## RhAsSe (space group P2$_{1}$3, No. 198)
PBEsol results
cell volume per atom: 17.3 Å^3/atom

## Zn4SnGe3N8 (space group P1)
PET-MAD-S 1.6 (machine-learned potential) results
cell volume per atom: 11.9 Å^3/atom

## Rh$_{2}$ZnAl (space group P4/mmm, No. 123)
BEEF-vdW results
cell volume per atom: 13.8 Å^3/atom

## B2 ruthenium aluminide
vdW-DF-cx results
cell volume per atom: 13.4 Å^3/atom
experiment: volume 13.39 Å³/atom (diffraction)

## ruthenium tetroxide (space group C2/c, No. 15), at 1.5 GPa
LDA results
cell volume per atom: 12.5 Å^3/atom

## Li$_{3}$Cl$_{2}$At (space group Imm2, No. 44), -2.4% biaxial strain in the (001) plane
PBEsol results
cell volume per atom: 24.1 Å^3/atom

## B$_{3}$As$_{2}$Sb (space group I$\bar{4}$m2, No. 119), -1% biaxial strain in the (001) plane
PBEsol results
cell volume per atom: 14.7 Å^3/atom

## Ge$_{3}$Si$_{4}$C$_{7}$ (space group R3m, No. 160)
vdW-DF3-opt2 results
cell volume per atom: 11.1 Å^3/atom

## InPS$_{4}$ (space group I$\bar{4}$, No. 82), +1.5% uniaxial strain along [001]
PBEsol results
cell volume per atom: 23.8 Å^3/atom
experiment: unstrained InPS4 (I-4): volume 23.87 Å³/atom (diffraction)

## Gd$_{4}$O$_{4}$SeS (space group C2/m, No. 12)
MACE-MPA-0 (machine-learned potential) results
cell volume per atom: 17.8 Å^3/atom

## IST (space group Immm, No. 71), at 0.5 GPa
HSE06 results
cell volume per atom: 28.8 Å^3/atom

## HfSnS$_{4}$ (space group P3m1, No. 156), -0.75% biaxial strain in the (0001) plane
r2SCAN+D3(BJ) results
cell volume per atom: 22.5 Å^3/atom